Calculated properties

crystal	symmetry	experiment	method	V/N [Å^3/atom]
LiZr$_3$Pd$_2$N	Fd$\bar{3}$m, No. 227	-	DFT (r2SCAN)	16
Ba$_2$La$_5$MgGa$_{12}$	R$\bar{3}$m, No. 166	-	r2SCAN+rVV10	27
SrEr$_3$Ir$_7$Si$_7$	P4/nmm, No. 129	-	DFT (r2SCAN)	18
LaPd$_2$Pb	Fm$\bar{3}$m, No. 225	-	DFT (r2SCAN)	22
Ti$_4$Os$_5$Ge	R$\bar{3}$m, No. 166	-	DFT (r2SCAN)	14
NbZn$_2$Ga	P4/mmm, No. 123	-	revTPSS	15
NaNbN2	I-42d	-	DFT (r2SCAN)	16
Hf$_2$TiS$_6$	P$\bar{3}$m1, No. 164	-	r2SCAN+D4	22
Pt3Au	P-3m1	-	DFT (r2SCAN)	16
In$_2$WO$_6$	P2$_1$2$_1$2$_1$, No. 19	-	DFT (r2SCAN)	12
Ag2CuAsS4	Pmn21	-	DFT (r2SCAN)	21
CuGaSnS$_4$	I$\bar{4}$, No. 82	-	hybrid DFT (HSE06)	22
Hf$_3$(BO$_3$)$_4$	I$\bar{4}$3d, No. 220	-	DFT (r2SCAN)	12
Cs$_3$BS$_3$	R$\bar{3}$c, No. 167	Cs3BS3 (P21/c): volume 33.02 Å³/atom (diffraction)	DFT (r2SCAN)	37
Ba$_3$ZnRu$_2$O$_9$	P6$_3$/mmc, No. 194	-	DFT (r2SCAN)	14
TiO(SO4)·H2O	P212121	-	DFT (r2SCAN)	11
HfTa$_3$Ge$_4$Sb$_3$Te	P4mm, No. 99	-	DFT (r2SCAN)	20
Co2Zn2B	C2/m	-	DFT (LDA)	10
Co$_4$OsPt$_3$	P$\bar{6}$m2, No. 187	-	DFT (r2SCAN)	13
HfTaNbC$_3$	P3m1, No. 156	-	DFT (r2SCAN)	12
Pb$_2$RhTaO$_6$	Fm$\bar{3}$m, No. 225	-	DFT (r2SCAN)	13
BaSr$_2$Sc$_6$Zr$_6$Sb$_6$S$_3$	Pmmn, No. 59	-	DFT (r2SCAN)	25
LaWCoNiSi2	P3m1	-	DFT-PBEsol	16
BaTcO$_3$	P6$_3$/mmc, No. 194	-	DFT (r2SCAN)	14